DFT results

- CmOCl (#129): r²SCAN shifted to the HSE06 gap no(589 nm) 2.08, nc(589 nm) 2.04
- VOF2 (vanadium(IV) oxyfluoride) (#9): r²SCAN+U shifted to the HSE06 gap n(589 nm) at 4° from c 1.63, n (E ∥ b, λ = 589 nm) 1.64, RI at 589 nm (almost normal to the bc plane) 2.13
- W2CrNaO8 (#13): r²SCAN+U shifted to the HSE06 gap n (E ∥ b, λ = 589 nm) 2.17, n(589 nm) at 19° from the a axis 2.22, n(589 nm) at 19° from c 2.24
- C3H8N2S2 (#14): r²SCAN+rVV10 shifted to the HSE06 gap n(589 nm) at 35° from c 1.71, n(589 nm) at 36° from the a axis 1.99, n (E ∥ b, λ = 589 nm) 2.02
- MgCsSbTe3 (#36): r²SCAN+rVV10 shifted to the HSE06 gap refractive index na at 589 nm 4.53, n (E ∥ b, λ = 589 nm) 3.56, nc(589 nm) 4.38
- TaAcRa2O6 (#12): r²SCAN shifted to the HSE06 gap n (E ∥ b, λ = 589 nm) 2.04, n(589 nm) at 20° from the a axis 2.04, n(589 nm) at 15° from c 2.05
- C16H12NiO12 (P-1): r²SCAN+rVV10 shifted to the HSE06 gap n(589 nm) at 45° from the a axis 1.53, 589 nm refractive index along an indicatrix axis inclined at 22° to b 1.96, n(589 nm) at 40° from c 2.11
- CeHTe (#194): r²SCAN shifted to the HSE06 gap no(589 nm) 2.79, nc(589 nm) 2.84
- CrLi5Cl8 (#65): r²SCAN+U shifted to the HSE06 gap refractive index na at 589 nm 1.79, n (E ∥ b, λ = 589 nm) 1.79, nc(589 nm) 1.80
- MoCsO2Cl3 (#74): r²SCAN+rVV10 shifted to the HSE06 gap refractive index na at 589 nm 1.97, n (E ∥ b, λ = 589 nm) 1.94, nc(589 nm) 1.85
- C10H18P2Pb (C2/c): r²SCAN+rVV10 shifted to the HSE06 gap RI at 589 nm (almost normal to the bc plane) 1.95, n(589 nm) at 8° from c 2.14, n (E ∥ b, λ = 589 nm) 2.34
- MnKTeO6 (#149): r²SCAN shifted to the HSE06 gap no(589 nm) 2.25, nc(589 nm) 2.27
- KHgCrCl6 (P-31c): r²SCAN+U+rVV10 shifted to the HSE06 gap no(589 nm) 1.90, nc(589 nm) 1.83
- C2H4NaO6P (#13): r²SCAN+rVV10 shifted to the HSE06 gap n(589 nm) at 8° from c 1.49, n (E ∥ b, λ = 589 nm) 1.56, RI at 589 nm (almost normal to the bc plane) 1.57
- CaTcO3 (Pnma): r²SCAN shifted to the HSE06 gap refractive index na at 589 nm 2.74, n (E ∥ b, λ = 589 nm) 2.67, nc(589 nm) 2.69
- Cs2RbRh3F12 (R-3m): r²SCAN shifted to the HSE06 gap no(589 nm) 1.76, nc(589 nm) 1.67
- C18H20Cl6N2Si2 (#2): r²SCAN+rVV10 shifted to the HSE06 gap n(589 nm) at 42° from the a axis 1.67, 589 nm refractive index along an indicatrix axis inclined at 18° to b 1.78, n(589 nm) at 50° from c 1.81
- ThMgK2Te4 (#10): r²SCAN+rVV10 shifted to the HSE06 gap index of refraction at 589 nm for light polarized perpendicular to the ab-plane 2.61, refractive index na at 589 nm 2.94, n (E ∥ b, λ = 589 nm) 2.95
- AlPrBaSe4 (#11): r²SCAN+rVV10 shifted to the HSE06 gap n(589 nm) at 48° from the a axis 2.57, n (E ∥ b, λ = 589 nm) 2.57, n(589 nm) at 30° from c 2.63
- NbLi8O6 (#2): r²SCAN shifted to the HSE06 gap 589 nm refractive index along an indicatrix axis inclined at 43° to b 1.87, RI at 589 nm (almost normal to the bc plane) 1.97, n(589 nm) at 42° from c 2.01
- berthierite (FeSb2S4): r²SCAN shifted to the HSE06 gap refractive index na at 589 nm 3.69, n (E ∥ b, λ = 589 nm) 3.60, nc(589 nm) 3.32
- CdHg2SeS2 (#36): r²SCAN+rVV10 shifted to the HSE06 gap refractive index na at 589 nm 2.73, n (E ∥ b, λ = 589 nm) 2.71, nc(589 nm) 2.74
- CdTeO4 (cadmium tellurate) (#13): r²SCAN shifted to the HSE06 gap n(589 nm) at 17° from the a axis 2.02, n (E ∥ b, λ = 589 nm) 2.06, n(589 nm) at 22° from c 2.09
- Pb5Ge3O11 (PGO) (#174): r²SCAN shifted to the HSE06 gap no(589 nm) 2.12, nc(589 nm) 2.14; vs experimental value: Pb5Ge3O11 (P3): refractive index = 2.12 (at 632.8 nm, in the basal plane); Pb5Ge3O11 (P3): refractive index = 2.142 (mean index)
- C17H17BrO5 (#4): r²SCAN+rVV10 shifted to the HSE06 gap RI at 589 nm (almost normal to the bc plane) 1.61, n (E ∥ b, λ = 589 nm) 1.78, n(589 nm) at 4° from c 1.90
- PuCa2O6 (#58): r²SCAN shifted to the HSE06 gap refractive index na at 589 nm 2.07, n (E ∥ b, λ = 589 nm) 2.20, nc(589 nm) 2.20
- DySmCF2 (#156): r²SCAN shifted to the HSE06 gap no(589 nm) 3.38, nc(589 nm) 2.71
- GdTeBr (Pmmn): r²SCAN+rVV10 shifted to the HSE06 gap refractive index na at 589 nm 2.66, n (E ∥ b, λ = 589 nm) 3.00, nc(589 nm) 2.45
- C3H3F3N4 (#14): r²SCAN+rVV10 shifted to the HSE06 gap n(589 nm) at 16° from c 1.45, n (E ∥ b, λ = 589 nm) 1.70, n(589 nm) at 16° from the a axis 1.70
- TlNbO3 (thallium metaniobate) (#148): r²SCAN+rVV10 shifted to the HSE06 gap no(589 nm) 2.40, nc(589 nm) 2.28
- C9H18AgClN6S3 (R3c): r²SCAN+rVV10 shifted to the HSE06 gap no(589 nm) 1.87, nc(589 nm) 1.86
- MgTlCsBr4 (#11): r²SCAN+rVV10 shifted to the HSE06 gap n (E ∥ b, λ = 589 nm) 1.86, RI at 589 nm (almost normal to the bc plane) 1.90, n(589 nm) at 7° from c 1.92